DFT results

Compound, Space group, Case, Method, Remark, Result, experiment
manganese iron gallium arsenide (MnFeGaAs), "P2_1, #4", +0.75% biaxial strain in the (010) plane, DFT-LDA, -, volume 12.4 Å3/atom, -
potassium tin oxide (K2Sn2O3), "I2_13, #199", -, DFT (PBEsol), -, unit cell dimension a 8.316 Å; crystallographic density Dx 4.200 g/cm^3; avg. NN distance rNN 2.282 Å; min. K–1NN distance 2.818 Å; first-shell K bond distance (max.) 2.958 Å, "K2Sn2O3 (rhombohedral, R-3m): density = 3.98 g/cm³"
copper cadmium phosphide (Cu2Cd3P10), "R3m, #160", -0.5% uniaxial strain along [1-100], WC, doubtful, electron effective mass m* 0.23 m_e, -
MgFeO2, R-3m, +0.8% biaxial strain in the (0001) plane, DFT (PBEsol), -, DOS within ~0.2 eV of EF 0.426 states/eV per atom; average Fermi velocity 2.096 10⁵ m/s; spin polarization ratio near the Fermi energy -100 %; largest local magnetic moment (spin contribution) 3.485 μ_B; strain energy Es 0.969 meV/atom; mean in-plane normal stress in the tension-positive convention 2.381 GPa, -
Ag4AsF, "R-3m, #166", -, PBE+D3(BJ), -, DOS within ~0.2 eV of EF 0.182 states/eV per atom, -
CuScPCl, R3m, -, PBE+D3(BJ), -, calculated band gap 0.00 eV, -
Rb2MgZnF6, P4/mmm, +0.75% biaxial strain in the (001) plane, HSE06@PBE, -, calculated band gap 7.11 eV, -
WMoGe2Si2, "Cm, #8", +2% biaxial strain in the (001) plane, DFT (r2SCAN), -, volume 14.7 Å3/atom, -
BePbSTe, R3m, "+2.4% uniaxial strain along [11-20], other dimensions held", rev-vdW-DF2, -, "average Fermi velocity 10.53 10⁵ m/s; strain energy Es 3.182 meV/atom; σ (uniaxial, tension positive) 1.911 GPa", -
manganese cobalt oxide (Mn2CoO3), "Immm, #71", -2.4% biaxial strain in the (001) plane, DFT (PBEsol), -, magnetic moment 1.85 Bohr magnetons per atom, -
BiGe2InTe5, "P3m1, #156", -, DFT-LDA, -, volume 28.7 Å3/atom, -
Mg2SiO4, Fd-3m, +5.4% shear strain between [001] and [110], HSE06+D3(BJ), -, calculated Eg^dir 6.450 eV, "unstrained Mg2SiO4 (forsterite, Pnma): band gap = 8.8 eV (298 K, approximate value)"
Ni3CoAl6, P3m1, -, DFT (PBE), doubtful: it includes the strain energy of another functional's geometry, E_f -0.56 eV atom⁻¹, -
lanthanum yttrium lutetium oxide (La2YLuO6), "Pm, #6", +1.6% biaxial strain in the (100) plane, hybrid DFT (HSE06), -, calculated Eg^dir 5.501 eV, -
γ-P3N5, Imm2, -3.6% uniaxial strain along [001], DFT (PBEsol), -, "lowest zone-center optical phonon frequency (negative if imaginary) 257.8 cm-1; orientationally averaged electronic relative permittivity εr,∞ 5.484; long-wavelength refractive index n∞ averaged over polarisation directions 2.342", -
NaBiPI, "R3m, #160", -, DFT (PBEsol), -, crystallographic density Dx 5.644 g/cm^3; avg. NN distance rNN 2.916 Å; unit cell dimension a 4.128 Å; c-axis length 23.32 Å; mean Na-site bond distance (CN = 6) 3.080 Å, -
iridium nickel silicide (Ir4NiSi10), "I4/m, #87", -, rSCAN, doubtful: it includes the strain energy of another functional's geometry, E_f -0.49 eV atom⁻¹, -
CrPI, "P-6m2, #187", -, r2SCAN+rVV10, -, DOS within ~0.2 eV of EF 0.615 states/eV per atom; spin polarization ratio near the Fermi energy 100 %; largest local magnetic moment (spin contribution) 3.728 μ_B, -
magnesium hydride, "Pnma, #62", -, PET-OMat-S (machine-learned potential), -, volume 8.3 Å3/atom, MgH2 (P42/mnm): volume = 10.27 Å³/atom (diffraction)
magnesium silicon nitride, "R3m, #160", -1.5% biaxial strain in the (0001) plane, DFT (PBE), doubtful, hole effective mass mh* harmonically averaged over directions 0.864 m_e, -
Ga7BN8, "Pm, #6", -, DFT (PBEsol), -, hole effective mass mh* harmonically averaged over directions 0.516 m_e; GH 120.0 GPa; Hill-averaged Young's modulus 300.8 GPa; Voigt-Reuss-Hill Poisson ratio ν_VRH 0.254; Vickers hardness HV from an empirical formula 18.12 GPa, -
cubic rubidium hexabromostannate, -, -, DFT (PBE), -, unit cell dimension a 11.00 Å; crystallographic density Dx 3.839 g/cm^3; avg. NN distance rNN 2.926 Å; min. Br–1NN distance 2.651 Å; first-shell Br bond distance (max.) 2.651 Å, "a = 10.6 Å (J1_1 (K2PtCl6 type), diffraction)"
CaF2, Fm-3m, -0.5% uniaxial strain along [001], MACE-MPA-0 (machine-learned potential), -, lowest zone-center optical phonon frequency (negative if imaginary) 210.8 cm-1, -
SbAlP2, "R3m, #160", -, DFT (PBE), -, volume 26.8 Å3/atom, -
SnGeSSe3, -, sheet, revPBE, -, calculated Eg^dir 0.578 eV, -
copper scandium sulfide (CuScS2), "I-42d, #122", -, r2SCAN0, -, calculated band gap 3.10 eV, "CuScS2 (P3m1): band gap = 2.05 eV (powder, diffuse reflection spectroscopy)"
barium strontium iron selenide (BaSrFe4Se6), "Amm2, #38", spins alternating (001) planes, DFT (PBE), -, volume 24.6 Å3/atom, -
HfGe2NbO8, "C222, #21", -, DFT (PBE), -, volume 12.9 Å3/atom, -
NbW2Mo intermetallic, "Cmm2, #35", -1% biaxial strain in the (010) plane, PET-MAD-S 1.6 (machine-learned potential), -, volume 16.2 Å3/atom, -
CdI2-type hafnium diselenide, -, -, rev-vdW-DF2, -, bulk elastic modulus 35 GPa, -
SbPO5, "C2/c, #15", +1.2% shear strain between [010] and [100], optB88-vdW, -, hole effective mass mh* harmonically averaged over directions 3.563 m_e, -
tetrairon nitride, "Pm-3m, #221", -, DFT (PBEsol), -, DOS within ~0.2 eV of EF 1.210 states/eV per atom; spin polarization ratio near the Fermi energy -36.52 %; GH 64.35 GPa; Hill-averaged Young's modulus 169.9 GPa; elastic stiffness c11 279.4 GPa; elastic stiffness c12 96.89 GPa, Young's modulus = 159 GPa (γ')